At the r2SCAN level, orthorhombic GaLaSe₂ [Pmn2₁] shows a lattice parameter a of 4.333 angstrom, a cell length b of 7.828 angstrom and a cell length c of 5.915 angstrom.
According to r2SCAN+D3(BJ), N substituting for S (next to 3 Mo) in TiMo3S2Se6 [Cm] (1 in 4) has a lattice parameter a of 26.06 angstrom, a cell length b of 3.283 angstrom, a cell length c of 5.717 angstrom, an avg. dopant–NN distance (3 neighbors) of 1.987 angstrom and a change in average atomic volume of -0.661 %.
At the r2SCAN level, Ni2In3 [P-3m1] shows a lattice parameter a of 4.374 angstrom, a cell length c of 5.310 angstrom, a D_calc of 8.718 g/cm3, an average nearest-neighbour interatomic distance of 2.628 angstrom and a shortest nearest-neighbor distance of 2.626 angstrom. In experiments on it, a = 4.39 Å (experimental value quoted from a crystallographic compilation).
At the PBEsol level, N substituting for O (site 1 of 2) in Ba2SrFeO6 [I4/m] (1 in 24) shows a lattice parameter a of 5.896 angstrom, a cell length c of 8.405 angstrom, a mean dopant–nearest-neighbour distance of 1.850 angstrom and a change in average atomic volume of 0.439 %.
According to r2SCAN, monazite-type CrLaO₄ has a lattice parameter a of 6.683 angstrom, a cell length b of 7.223 angstrom, a cell length c of 8.348 angstrom and a conventional unit cell angle β of 125.2 deg. When CrLaO4 (P21/c) is measured, b = 7.235 Å (powder, X-ray Rietveld refinement, on the paper's own axes).
According to r2SCAN, Co at the Fe position in cubic Fe₃Ga [Pm-3n] (1 in 24) has a lattice parameter a of 4.616 angstrom, an avg. dopant–NN distance (14 neighbors) of 2.680 angstrom and a change in average atomic volume of -0.292 %.
At the r2SCAN level, As at the O position (site 1 of 2) in ramsdellite-type O₂Ti (1 in 16) shows a lattice parameter a of 9.527 angstrom, a cell length b of 2.980 angstrom, a cell length c of 5.093 angstrom, an avg. dopant–NN distance (3 neighbors) of 2.481 angstrom and a change in average atomic volume of 6.159 %.
At the r2SCAN level, Y2AuCu4Ga3 [P-4m2] shows a lattice parameter a of 4.100 angstrom and a cell length c of 10.22 angstrom.
According to HSE06, Cr at the Ca position in scheelite-type CaMoO₄ (1 in 4) has a lattice parameter a of 5.192 angstrom, a cell length c of 11.53 angstrom, an avg. dopant–NN distance (8 neighbors) of 2.471 angstrom and a change in average atomic volume of -1.414 %.
According to r2SCAN, hexagonal AuGeLa [P-6m2] has a lattice parameter a of 4.437 angstrom, a cell length c of 4.246 angstrom, a D_calc of 9.368 g/cm3, an average nearest-neighbour interatomic distance of 2.817 angstrom and a shortest nearest-neighbor distance of 2.562 angstrom.
At the r2SCAN level, Fe at the Cr position in cubic Cr₄MoPt [F-43m] (1 in 16) shows a lattice parameter a of 6.705 angstrom, an avg. dopant–NN distance (6 neighbors) of 2.381 angstrom and a change in average atomic volume of -0.513 %.
At the r2SCAN level, CrTi3TaC5 [R3m] shows a lattice parameter a of 3.081 angstrom and a cell length c of 36.99 angstrom.
At the PBEsol level, Ag2SbAlS4 [P1] shows a lattice parameter a of 5.426 angstrom, a cell length b of 5.734 angstrom and a cell length c of 6.499 angstrom.
According to r2SCAN, Al substituting for Si in Zr2Ti2GeSi [P4mm] (1 in 4) has a lattice parameter a of 3.827 angstrom, a cell length c of 7.398 angstrom, an avg. dopant–NN distance (9 neighbors) of 2.789 angstrom and a change in average atomic volume of 1.050 %.
At the PBEsol level, Sc substituting for V (3-fold site) in Ba3V2O3S4 [P63] (1 in 4) shows a lattice parameter a of 10.11 angstrom, a cell length c of 5.909 angstrom, an avg. dopant–NN distance (3 neighbors) of 1.944 angstrom and a change in average atomic volume of 2.146 %.
At the r2SCAN level, monoclinic O₈ScTa₂Y [C2] shows a lattice parameter a of 6.876 angstrom, a cell length b of 10.78 angstrom, a cell length c of 5.006 angstrom, a D_calc of 7.389 g/cm3, an average nearest-neighbour interatomic distance of 1.956 angstrom and an average nearest-neighbor distance around Y (CN = 8) of 2.338 angstrom.